First-principles data

crystal	space group	case	theory	remark	result	experimental value
L12 Pt3In	Pm-3m	-1% equibiaxial strain in (001)	DFT (r2SCAN)	-	volume per atom 16.0 Å³ per atom	unstrained Pt3In (Pm-3m): volume 15.86 Å³/atom (diffraction)
CsCl-type rhodium aluminide	-	P = 3 GPa	PET-OMAD-S (machine-learned potential)	-	Hill-averaged shear modulus G_H 104.8 GPa; Young's modulus (Voigt–Reuss–Hill average) 268.3 GPa; elastic tensor component C11 318.8 GPa; elastic tensor component C12 146.5 GPa; elastic tensor component C44 119.3 GPa; Poisson's ratio (Voigt–Reuss–Hill average) 0.281	-
MgHgS2	P-4m2	+2% equibiaxial strain in (001)	DFT (PBEsol)	-	elastic tensor component C13 48.71 GPa; elastic tensor component C33 55.77 GPa; elastic tensor component C44 24.38 GPa; ΔE vs. the undeformed cell 2.617 meV per atom; average in-plane stress (tensile positive) 0.877 GPa; Poisson's ratio (Voigt–Reuss–Hill average) 0.361	-
AlWC2	P-6m2	-	DFT (PBEsol)	-	volume per atom 11.4 Å³ per atom	-
IrCu	P4/mmm	-	DFT (PBEsol)	-	volume per atom 12.9 Å³ per atom	-
B3 aluminium phosphide	-	P = 4 GPa	PBEsol+D3	-	harmonic average of the effective mass of holes over crystal directions 0.356 m0	-
rock-salt TaC	Fm-3m	at 16 GPa	DFT (PBEsol)	-	volume per atom 10.5 Å³ per atom	TaC (Fm-3m) at ambient pressure: volume 11.04 Å³/atom (diffraction)
ScAlN2	P4/mmm	-	PBEsol on HSE06 bands+SOC	doubtful	orientation-averaged electron mobility at 300 K 444.9 cm2/V·s; μ_e in the basal plane at 300 K 636.9 cm2/V·s; c-axis component of the electron mobility tensor at 300 K 60.96 cm2/V·s; μ_n (∥ stress, 300 K) 636.9 cm2/V·s; average electron mobility perpendicular to the stress at 300 K 348.9 cm2/V·s; μ_h along c at 300 K 112.1 cm2/V·s	-
LaB6 (lanthanum hexaboride)	Pm-3m	+1% strain applied along the [001] axis	DFT (PBEsol)	-	e-ph resistivity at 300 K (I ∥ ab) 7.324 μΩ·cm; c-axis ρ_e-ph at 300 K 7.321 μΩ·cm; electron-phonon mass enhancement parameter λ 0.218; conduction-electron mean free path at 300 K 22.91 nm	unstrained LaB6 (CaB6 type, Pm-3m): resistivity 15 μΩ cm; unstrained LaB6 (Pm-3m): electron–phonon coupling constant 0.33 (by McMillan's formula, from superconducting transition temperature); unstrained LaB6 (simple cubic, CsCl-type, Pm-3m): resistivity 15 μΩ cm (293 K)
C54 titanium disilicide	Fddd	-1.5% strain applied along the [010] axis	DFT (PBEsol)	-	a-axis length 4.768 Å; b 8.059 Å; cell length c 8.501 Å; density 4.231 g/cm³; mean nearest-neighbour (NN) spacing 2.522 Å; minimum first-shell distance around Ti 2.534 Å	TiSi2 (Fddd): a = 4.8, b = 8.27, c = 8.55 Å (quoted from Rosenkranz and Frommeyer, on the paper's own axes); unstrained TiSi2 (Fddd): density 4 g/cm³ (300 K)
SnSiO4	I-4	-1.2% uniaxial strain along [001]	GLLB-SC	doubtful	harmonic average of the effective mass of holes over crystal directions 4.778 m0	-
AgZnN	F-43m	-	r²SCAN+rVV10	-	volume per atom 13.2 Å³ per atom	-
L10 NiCu	P4/mmm	-	DFT (r2SCAN)	without LO-TO splitting	maximum zone-center phonon frequency (no LO-TO splitting) 287 1/cm	-
L12 ZrIr3	-	+1.5% equibiaxial strain in (001)	revPBE	-	volume per atom 16.1 Å³ per atom	unstrained ZrIr3 (Pm-3m): volume 15.33 Å³/atom (diffraction)
Hf2ZrTiN4	I4/mmm	-	DFT (PBEsol)	-	calculated VBM–CBM gap 0.00 eV	-
c-boron nitride	-	+3% strain applied along the [110] axis	PET-OMat-S (machine-learned potential)	-	volume per atom 6.1 Å³ per atom	unstrained BN (F-43m): volume 5.91 Å³/atom (diffraction)
CuZn	Pm-3m	cell parameters taken from AuZn	DFT (PBEsol)	-	density of states within about 0.2 eV of the Fermi energy 0.280 states/eV per atom; Fermi velocity averaged over the Fermi surface 13.10 10⁵ m/s; Hill-averaged shear modulus G_H 14.62 GPa; Young's modulus (Voigt–Reuss–Hill average) 38.54 GPa; elastic tensor component C11 37.90 GPa; elastic tensor component C12 33.99 GPa	unstrained CuZn (B2, Pm-3m): C12 110 GPa (single crystal, 298 K); unstrained CuZn (Pm-3m): shear modulus 36.9 GPa (298 K, Hill average of single-crystal elastic constants, ultrasonic); unstrained CuZn (bcc): Young's modulus 98.067 GPa (polycrystal); unstrained CuZn (bcc, Pm-3m): C11 129.1 GPa (single crystal, ordered)
zinc-blende AlAs	F-43m	+1.5% uniaxial strain along [001]	LAK	-	ΔE vs. the undeformed cell 1.450 meV per atom; axial stress under uniaxial loading (tensile positive) 1.343 GPa	-
Ga3N2As	P3m1	-	PET-MAD-S 1.6 (machine-learned potential)	-	volume per atom 14.6 Å³ per atom	-
Ti2NbCN2	I4/mmm	-	DFT (PBEsol)	-	lowest zone-centre optic mode frequency (negative when imaginary) 208.5 1/cm; e-ph resistivity at 300 K (I ∥ ab) 14.58 μΩ·cm; c-axis ρ_e-ph at 300 K 29.51 μΩ·cm; electron-phonon mass enhancement parameter λ 0.581; conduction-electron mean free path at 300 K 5.036 nm	-
Zr2Ni	I4/mcm	P = 1.5 GPa	DFT (r2SCAN)	-	density of states within about 0.2 eV of the Fermi energy 0.924 states/eV per atom; isotropically averaged Drude plasma energy 3.197 eV; Drude ħω_p (ab-plane component) 3.407 eV; Drude plasma energy ħω_p along the c axis 2.729 eV; ρ_0λ averaged over transport directions 14.01 10⁻¹⁶ Ω m²; basal-plane ρλ 12.91 10⁻¹⁶ Ω m²	-
B1 lithium fluoride	-	+0.5% equibiaxial strain in (111)	PBEsol+D3(BJ)	-	ΔE vs. the undeformed cell -0.058 meV per atom; average in-plane stress (tensile positive) 0.910 GPa	-
CdTe (cadmium telluride)	P63/mmc	-	DFT (PBE)	-	formation energy -0.26 eV per atom	CdTe (F-43m): formation enthalpy -92.5 kJ/mol, or -0.479 eV/atom (single crystal, 298 K)
SnCu2Sb	P-6m2	-	PET-OMat-S (machine-learned potential)	without LO-TO splitting	maximum zone-center phonon frequency (no LO-TO splitting) 217 1/cm	-
γ-TiAl	P4/mmm	-	DFT (r2SCAN)	-	basal-plane ρλ 8.542 10⁻¹⁶ Ω m²; c-axis resistivity–mean free path product 10.66 10⁻¹⁶ Ω m²	-
fluorite calcium fluoride	-	-	DFT (PBEsol)	-	lowest zone-centre optic mode frequency (negative when imaginary) 254.0 1/cm; ε_∞ (isotropic average) 2.313; κ_l,avg (300 K) 9.511 W/(m·K); direction-averaged lattice contribution to the thermal conductivity at 300 K with every element isotopically pure 9.557 W/(m·K); zero-frequency electronic refractive index (directional average) 1.521; Δn (n_e − n_o) 0.000	electronic permittivity 2.036 (extrapolated from visible refractive index, refractive index dispersion), thermal conductivity 9.71 W/(m K) (fluorite), refractive index 1.434 (fluorite, visible light); CaF2 (Fm-3m): size of the birefringence 0.0025 (evaporated film, from columnar microstructure, optic axis normal to film)
delafossite CuAlO2	R-3m	+1% biaxial strain in the (0001) plane	DFT (PBE)	without LO-TO splitting	maximum zone-center phonon frequency (no LO-TO splitting) 724 1/cm	unstrained CuAlO2 (delafossite, R-3m): highest zone-centre phonon 767 cm⁻¹ (powder, Raman spectroscopy)
zinc-blende indium(III) phosphide	-	-0.75% equibiaxial strain in (001)	DFT (PBEsol)	-	volume per atom 25.2 Å³ per atom	unstrained InP (F-43m): volume 25.27 Å³/atom (diffraction)
Cu3Au-type AuAg3	-	-	DFT (PBE)	-	formation energy -0.04 eV per atom	-
TiSiC2	P-4m2	-2% biaxial strain in the (110) plane	DFT (PBEsol)	-	polycrystalline longitudinal sound velocity 9.066 km/s; v_t (polycrystal) 4.413 km/s; Debye temperature from elastic constants 656.1 K	-
AlB2	P6/mmm	-	DFT (PBEsol)	-	a-axis length 3.001 Å; cell length c 3.265 Å; density 3.169 g/cm³; mean nearest-neighbour (NN) spacing 1.949 Å; mean interatomic distance between aluminum and its 12 nearest neighbouring atoms 2.381 Å	a = 3, c = 3.24 Å (hexagonal), density 3.19 g/cm³ (hexagonal, X-ray)
cubic perovskite cesium cadmium fluoride	-	(001) plane strained biaxially by +2%, remaining dimensions unchanged	rSCAN	-	CBM effective mass 0.42 m0	-